Simulation summary

compound, case, functional, result, experiment
cubic SrF₂, -, PBE+D3, atomic volume 16.8 A^3/atom, volume 16.26 Å³/atom (diffraction)
wurtzite SiC, (0001) plane strained biaxially by +1%, r²SCAN+D4, calculated minimum direct band gap 4.361 eV, "unstrained SiC (cubic, F-43m): smallest direct gap 6.0 eV (300 K)"